DFT results

Compound & Symmetry & Method & Remark & Result & measured \\
\hline
SrRu$_{2}$O$_{6}$ & C2/m & r2SCAN meta-GGA & - & largest atomic moment 1.27 μB; magnetisation 0.00 T; lead of parallel spins over the best other order -112 meV per magnetic atom & SrRu2O6 (P-31m): ordered moment = 1.34 μB (for Ru, 40 K, neutron powder diffraction) \\
CoGeO$_{3}$ & Fdd2 & r2SCAN+U & the magnetic order is undecided & largest atomic moment 2.61 μB; magnetisation 0.66 T; lead of parallel spins over the best other order 0.0 meV per magnetic atom & CoGeO3 (C2/c): ordered moment = 2.86 μB (single crystal, for Co, 3 K, single-crystal neutron diffraction) \\
KFeAuAs$_{2}$ & I$\bar{4}$m2 & DFT (PBE) & - & largest atomic moment 2.63 μB; magnetisation 0.00 T; size of the spin polarisation at Fermi level 0.0 %; lead of parallel spins over the best other order -173 meV per magnetic atom & - \\
Hf$_{2}$NbCo$_{3}$ & P$\bar{3}$m1 & r2SCAN meta-GGA & - & largest atomic moment 1.52 μB; magnetisation 0.50 T; size of the spin polarisation at Fermi level 68 %; lead of parallel spins over the best other order 18.7 meV per magnetic atom & - \\
NaTlCr2O4 & C2/m & DFT (PBE) & - & largest atomic moment 2.38 μB; magnetisation 0.00 T; lead of parallel spins over the best other order -19 meV per magnetic atom & - \\
ZrTc2Sn & Fm-3m & r2SCAN meta-GGA & - & largest atomic moment 0.84 μB; magnetisation 0.29 T; size of the spin polarisation at Fermi level 62 %; lead of parallel spins over the best other order 16 meV per magnetic atom & - \\
CmB$_{6}$ & Pm$\bar{3}$m & r2SCAN meta-GGA & - & largest atomic moment 6.70 μB; magnetisation 0.00 T; size of the spin polarisation at Fermi level 0.0 %; lead of parallel spins over the best other order -24 meV per magnetic atom & - \\
NaV$_{3}$O$_{6}$ & Cmcm & r2SCAN+U & the magnetic order is undecided & largest atomic moment 1.40 μB; magnetisation 0.37 T; lead of parallel spins over the best other order 0.0 meV per magnetic atom & - \\
TiVBr6 & P1 & r2SCAN+U+rVV10 & the magnetic order is undecided & largest atomic moment 1.87 μB; magnetisation 0.15 T; lead of parallel spins over the best other order 0.0 meV per magnetic atom & - \\
Mn$_{2}$ScMoO$_{6}$ & P1 & r2SCAN meta-GGA & - & largest atomic moment 3.99 μB; magnetisation 0.00 T; lead of parallel spins over the best other order -27 meV per magnetic atom & - \\
NaFe$_{2}$VN$_{4}$ & Pmn2$_{1}$ & r2SCAN meta-GGA & - & largest atomic moment 3.29 μB; magnetisation 0.00 T; lead of parallel spins over the best other order -440 meV per magnetic atom & - \\
MnCo2PdN & P4/mmm & r2SCAN meta-GGA & - & largest atomic moment 3.30 μB; magnetisation 1.53 T; size of the spin polarisation at Fermi level 67 %; lead of parallel spins over the best other order 60 meV per magnetic atom & - \\
MnCl$_{3}$ & C2/c & r2SCAN+U & - & largest atomic moment 3.86 μB; magnetisation 0.52 T; size of the spin polarisation at Fermi level 100 %; lead of parallel spins over the best other order 17 meV per magnetic atom & - \\
FeCrVO$_{7}$ & Pm & DFT (PBE) & - & largest atomic moment 3.34 μB; magnetisation 0.00 T; lead of parallel spins over the best other order -36 meV per magnetic atom & - \\
A15 V$_{3}$Ga & Pm$\bar{3}$n & r2SCAN meta-GGA & - & largest atomic moment 1.19 μB; magnetisation 0.00 T; size of the spin polarisation at Fermi level 0.0 %; lead of parallel spins over the best other order -24 meV per magnetic atom & - \\
CaCu$_{3}$Ir$_{4}$O$_{12}$ & Im$\bar{3}$ & r2SCAN meta-GGA & the magnetic order is undecided & largest atomic moment 0.42 μB; magnetisation 0.05 T; size of the spin polarisation at Fermi level 74 %; lead of parallel spins over the best other order -2 meV per magnetic atom & - \\